DFT results

When TiCoNi4Al8 (P2/m) is calculated with MACE-MPA-0 (machine-learned potential), the average volume per atom is 14 Å³ per atom. When Ti3Co2Cu (P4/mmm) (+0.75% shear strain between [001] and [100]) is calculated with LDA (VWN), the N(E) within ~0.2 eV of EF is 1.217 states/eV per atom. When Ru2Cu3PtAl6 (P4/mmm) is calculated with PET-OMat-S (machine-learned potential), the polycrystalline shear modulus in the Voigt-Reuss-Hill approximation is 68.63 GPa, the Hill-averaged Young's modulus is 178.6 GPa, the elastic constant C11 is 210.4 GPa, the elastic constant C12 is 119.7 GPa, the elastic constant C13 is 119.5 GPa and the elastic constant C33 is 207.4 GPa. We ran PET-OMat-S (machine-learned potential) on barium metaniobate (Pmma) (+1.2% biaxial strain in the (001) plane) and found that its strain-induced change in total energy is 3.664 meV atom⁻¹ and its mean in-plane stress σ∥ (positive = tensile) is 3.242 GPa. When L12 TiIr3 is calculated with TPSS, the average volume per atom is 14 Å³ per atom. As measured, TiIr3 (Pm-3m) has a volume of 14.21 Å³/atom (diffraction). When Sc2SnN (P6_3/mmc) is calculated with PET-MAD-S 1.6 (machine-learned potential), the elastic constant C44 is 83.51 GPa, the Poisson's ratio from the Hill-averaged bulk and shear moduli is 0.196, the longitudinal sound speed in the polycrystalline material is 6.266 km/s, the polycrystalline transverse sound velocity is 3.852 km/s and the Debye temperature from elastic wave velocities is 495.5 K. When Ti2MnIr2PdAl2 (P-4m2) (+2.4% biaxial strain in the (001) plane) is calculated with r2SCAN, the average volume per atom is 14 Å³ per atom. When TaMo7 (P4/mmm) (-2.4% uniaxial strain along [110], other dimensions held) is calculated with SevenNet-0 (machine-learned potential), the strain-induced change in total energy is 9.057 meV atom⁻¹ and the tension-positive uniaxial stress is -7.709 GPa. When Lu3TlC (Pm-3m) is calculated with PBEsol, the ΔHf is -0.6 eV/atom. When Ti10FeCo (I4/mmm) is calculated with PBEsol, the ΔHf is -0.1 eV/atom. We ran rev-vdW-DF2 on Hf2TiS6 (P-31m) and found that its incompressibility is 40 GPa. When LaCoGa6 (P4/mmm) is calculated with PBEsol+DMFT, the calculated VBM–CBM gap is 0.0 eV.